Lattice constant a, by material and method

### Y2Rh3Ge (R-3m)
| source | value | notes |
|---|---|---|
| r2SCAN | 5.571 Å | calculated |
| measured | 5.552 Å | X-ray diffraction |

### NiCu2Zn (P4/mmm)
| source | value | notes |
|---|---|---|
| PBEsol | 3.541 Å | calculated |
| r2SCAN | 3.545 Å | calculated |
| PBE | 3.601 Å | calculated |
| LDA | 3.493 Å | calculated |
| measured | 3.635 Å | - |

### gamma-Nb4N3
| source | value | notes |
|---|---|---|
| PBE | 4.4 Å | calculated |
| LDA | 4.321 Å | calculated |
| PBEsol | 4.359 Å | calculated |
| r2SCAN | 4.395 Å | calculated |
| measured | 4.386 Å | γ |
| measured | 4.382 Å | tetragonal ordered |

### CsCl-type MnHg (Pm-3m)
| source | value | notes |
|---|---|---|
| PBE | 3.309 Å | calculated |
| PBEsol | 3.236 Å | calculated |
| measured | 3.315 Å | CsCl type |
| measured | 3.318 Å | B2, powder, 297 K, 52.4 at.% Mn by analysis, X-ray diffraction |
| measured | 3.316 Å | CsCl type |

### Ba2YTaO6 (Fm-3m)
| source | value | notes |
|---|---|---|
| HSEsol | 8.378 Å | calculated |
| PBE | 8.511 Å | calculated |
| HSE06 | 8.443 Å | calculated |
| PBE0 | 8.442 Å | calculated |
| BLYP | 8.598 Å | calculated |
| PBEsol | 8.415 Å | calculated |
| LDA | 8.341 Å | calculated |
| r2SCAN | 8.462 Å | calculated |
| measured | 8.423 Å | powder, X-ray diffraction |
| measured | 8.42 Å | laboratory powder X-ray diffraction |
| measured | 8.435 Å | diffraction |

### PbBPO5 (P3121)
| source | value | notes |
|---|---|---|
| r2SCAN | 6.921 Å | calculated |
| HSE06 | 6.942 Å | calculated |
| measured | 6.91 Å | X-ray diffraction |
| measured | 6.851 Å | diffraction |

### Cr3IrN (Pm-3m)
| source | value | notes |
|---|---|---|
| PBEsol | 3.77 Å | calculated |
| measured | 3.843 Å | cubic antiperovskite |

### CaCuF4 (I4/mcm)
| source | value | notes |
|---|---|---|
| PBEsol | 5.383 Å | calculated |
| PBE | 5.493 Å | calculated |
| measured | 5.377 Å | KBrF4 type |